DFT results

Ga₂InNSb₂ (space group Cm, no. 8) / vdW-DF-C09 / density of states within about 0.4 eV of the Fermi energy: 0.097 states/eV per atom
WV₃S₈ (space group P6̄m2, no. 187), with the lattice vectors of WMo₃S₈ / rVV10 / density of states within about 0.4 eV of the Fermi energy: 0.341 states/eV per atom / spin polarization P close to the Fermi level: -37.43 % / maximum site-projected spin moment: 0.815 μ_B
Ca₃Mg₃Ge₂O₂ (space group Fmm2, no. 42) / LDA / density of states within about 0.4 eV of the Fermi energy: 0.114 states/eV per atom / ΔE_mix vs. Imma Ca₃GeO and Imma Mg₃GeO: -1.463 meV per atom
Pd₃Au₃Cu₃In₂Sn (space group P1̄, no. 2) / r²SCAN / density of states within about 0.4 eV of the Fermi energy: 0.366 states/eV per atom / ΔE_mix vs. Pmmm PdAuCuIn and Pmmm PdAuCuSn: 0.134 meV per atom
W₂Nb₂Si₇Ge (space group I4mm, no. 107) / MS-PBEl / density of states within about 0.4 eV of the Fermi energy: 0.241 states/eV per atom
BaGaSi (space group P4/nmm) / vdW-DF2 / density of states within about 0.4 eV of the Fermi energy: 0.445 states/eV per atom
Zr₂O (space group P3̄m1, no. 164) / AM05 / density of states within about 0.4 eV of the Fermi energy: 0.400 states/eV per atom
dicobalt boride (Co₂B) (space group I4/mcm, no. 140) / TM / density of states within about 0.4 eV of the Fermi energy: 0.867 states/eV per atom / spin polarization P close to the Fermi level: -51.32 % / maximum site-projected spin moment: 1.199 μ_B [experiment: ordered moment 0.764 μB (for Co, saturation magnetization)]
Y₂HfZn₃ (space group C2/m, no. 12) / LDA / density of states within about 0.4 eV of the Fermi energy: 0.921 states/eV per atom
Ti₆MoWGe₄ (space group C2/m, no. 12) / r²SCAN / density of states within about 0.4 eV of the Fermi energy: 0.661 states/eV per atom
ScRu2Si2 (space group I4/mmm) / r²SCAN / density of states within about 0.4 eV of the Fermi energy: 0.462 states/eV per atom / ω_max(Γ) of the simulation cell: 462.9 cm⁻¹
HfTiWCu (space group Imm2, no. 44) / r2SCAN+rVV10+SOC / density of states within about 0.4 eV of the Fermi energy: 0.719 states/eV per atom